When CdGaAsS (R3m) (-2% biaxial strain in the (0001) plane) is calculated with HSE12, the computed minimum direct band gap is 1.755 eV.

When PbTe (P63/mmc, no. 194) (-2.4% biaxial strain in the (11-20) plane) is calculated with TM, the atomic volume is 33.8 Å³/atom. In the lab, unstrained PbTe (Fm-3m) shows a volume of 33.60 Å³/atom (diffraction).